Computed values

1. trigonal ordered Mg0.25Cd0.5Zn0.25O (P3m1), -1.2% isotropic strain within the (10-10) plane: SevenNet-l3i5 (machine-learned potential) atomic volume 14.5 Å³ per atom
2. β-RuTa: PBEsol atomic volume 15.5 Å³ per atom; vs experiment: volume = 16.19 Å³/atom (diffraction)